Compound & Space group & System & measured & Functional & Remark & Result \\
\hline
cobalt (Co) & - & (0001)-oriented film, thickness ~14 Å, Rh replacing the outermost Co atoms & - & PBE & - & density of states within about 0.2 eV of the Fermi level 1.080 states/eV per atom; spin polarisation near the Fermi level -36.92 %; largest spin moment on one atom 1.832 μB \\
GeSb$_{2}$Se$_{2}$Te$_{2}$ & R-3m & neutral Ge antisite on the Se site, 28-atom supercell, elemental reference states & - & PBEsol & - & formation energy 0.86 eV \\
beta-Ga2O3 & C2/m & (001) surface, 5.6 Å film & - & r2SCAN & doubtful: it includes the strain energy of another functional's geometry & surface energy 0.90 J/m2 \\
HfTiSi4 & Amm2 & - & - & PET-MAD-S 1.6 (machine-learned potential) & - & volume 15.1 Å³/atom \\
GaIn$_{3}$Te$_{2}$SeS & - & 2D sheet & - & PBE+D3(BJ) & - & electron affinity 4.40 eV \\
NbTiZrN$_{3}$ & Imm2 & (010) surface plane, 4.4 Å thick & - & PBEsol & - & mean distance to the nearest neighbour 2.143 Å; distance between the film's outermost nuclei 2.532 Å; shortest distance between two atoms 2.133 Å \\
BaAl4 & I4/mmm & under +1.5% of biaxial strain in the (001) plane & - & revPBE+D3(BJ) & - & density of states within about 0.4 eV of the Fermi level 0.284 states/eV per atom \\
Sn2SeS3 & P-3m1 & sheet, 3 layers & - & r²SCAN+rVV10 & - & computed smallest direct gap 1.510 eV \\
IrCu2Al3 & C2/m & - & - & r2SCAN & - & density of states within about 0.4 eV of the Fermi level 0.232 states/eV per atom \\
CoIrSi$_{2}$ & P2$_{1}$ & (001) surface plane, 4.6 Å thick & - & PBE & doubtful: the k-mesh, or the interpolation on it, may be too coarse & work function 4.75 eV \\
SnMg$_{2}$SiN$_{4}$ & I-4 & - & - & PBE & - & mean electron effective mass 0.26 m_e \\
ruthenium dioxide (RuO$_{2}$) & P4$_{2}$/mnm & neutral interstitial B atom, 24-atom cell, Ru-rich growth conditions & - & AM05 & doubtful: it includes the strain energy of another functional's geometry & formation energy -1.51 eV \\
In$_{6}$P$_{5}$As & C222 & Ga on the In site (next to 1 As and 3 P), 1 out of 12 & - & PBEsol & doubtful: it includes the strain energy of another functional's geometry & substitution energy -0.22 eV \\
MgHgZn4O6 & Cm & - & - & PBEsol & - & mean distance from Mg to its 4 nearest neighbours 1.970 Å; mean distance from Hg to its 4 nearest neighbours 2.222 Å \\
CuAu$_{3}$ & P4/mmm & Fe on the Cu site, 1 out of 8 & - & PBEsol & - & density of states within about 0.4 eV of the Fermi level 0.370 states/eV per atom; spin polarisation near the Fermi level -22.65 %; net spin moment of the cell 3.277 μB; largest spin moment on one atom 3.062 μB \\
Sn$_{3}$SSe$_{5}$ & - & Bi on the Se site (site 4 of 5) in a sheet, 1 out of 15 & - & HSE06 & doubtful & electron affinity 5.30 eV \\
GeBi$_{2}$Sb$_{2}$S$_{7}$ & P3m1 & neutral Ge antisite on the S site (site 7 of 7), calculated in a cell of 36 atoms & - & rVV10 & - & mean outward shift of the defect site's first shell of neighbours -0.077 Å; largest shift of a host atom 0.233 Å \\
Al$_{4}$N$_{3}$P & Pm & neutral Al-site vacancy (site 3 of 4), +1.5% biaxial epitaxial strain on (001) (ordered-phase indexing), 32-atom simulation cell & - & PBE & - & mean outward shift of the defect site's first shell of neighbours 0.271 Å; largest shift of a host atom 0.654 Å \\
pyrite-type nickel disulfide & - & - & - & r2SCAN & - & density of states within about 0.4 eV of the Fermi level 0.706 states/eV per atom \\
M'-yttrium tantalate & P2/c & (010) surface plane, 16.3 Å thick & YTaO4 (P2/c): optical gap 5.1 eV (at an unstated temperature, from absorption and luminescence, on a powder) & HSE06@PBE & - & computed band gap 6.04 eV \\
Nb$_{2}$Hf$_{3}$C$_{2}$N$_{3}$ & Imm2 & - & - & r²SCAN+rVV10 & doubtful: it includes the strain energy of another functional's geometry & formation energy -1.42 eV/atom \\
YScInN3 & I4mm & (110) surface, 4.7 Å film & - & r²SCAN+rVV10 & - & surface energy 1.21 J/m2 \\
delafossite CuInO2 & R-3m & - & a = 3.292, c = 17.388 Å (diffraction) & PBEsol & - & lattice constant a 3.310 Å; lattice constant c 17.31 Å \\
Al$_{5}$Co & P2/m & (001) surface plane, 6.5 Å thick & - & PBEsol & - & mean distance to the nearest neighbour 2.603 Å; distance between the film's outermost nuclei 4.623 Å; shortest distance between two atoms 2.531 Å \\
InCdNiLi & F-43m & (110) surface plane, 6.8 Å thick & - & PBE & - & work function 4.00 eV \\
SnBiSbTe4 & R3m & sheet, 2 layers & - & LDA & - & computed smallest direct gap 0.416 eV \\
Hg$_{5}$Cd$_{2}$Te$_{7}$ & R3m & - & - & PET-OMat-S (machine-learned potential) & - & elastic constant C44 12.91 GPa; Poisson's ratio (Hill average) 0.308 \\
FeSi-type RuSi & P213 & (001) surface, 9.4 Å film & - & PBEsol & - & work function 4.70 eV \\
GaAlAsSb & P3m1 & (11-20) surface, 4.2 Å film & - & PBE+D3(BJ) & - & electron affinity 3.60 eV \\
magnesium tantalate (MgTa$_{2}$O$_{6}$) & P4$_{2}$/mnm & (001) surface plane, 9.3 Å thick & - & PBE & - & surface energy 1.83 J/m2 \\
GeSc$_{2}$Se$_{2}$Te$_{2}$ & Imm2 & - & - & r2SCAN & - & computed smallest direct gap 0.688 eV \\
TiGeSi$_{2}$N$_{4}$O$_{2}$ & P1 & - & - & MACE-MPA-0+D3(BJ) (machine-learned potential) & - & shear modulus (Hill average) 47.20 GPa; Young's modulus (Hill average) 110.4 GPa; highest zone-centre vibration of the computed cell 867.2 cm⁻¹; energy of mixing from GeSiN2O and TiSiN2O in the Cc structure 24.98 meV/atom; Poisson's ratio (Hill average) 0.170; longitudinal speed of sound in a polycrystal 5.952 km/s \\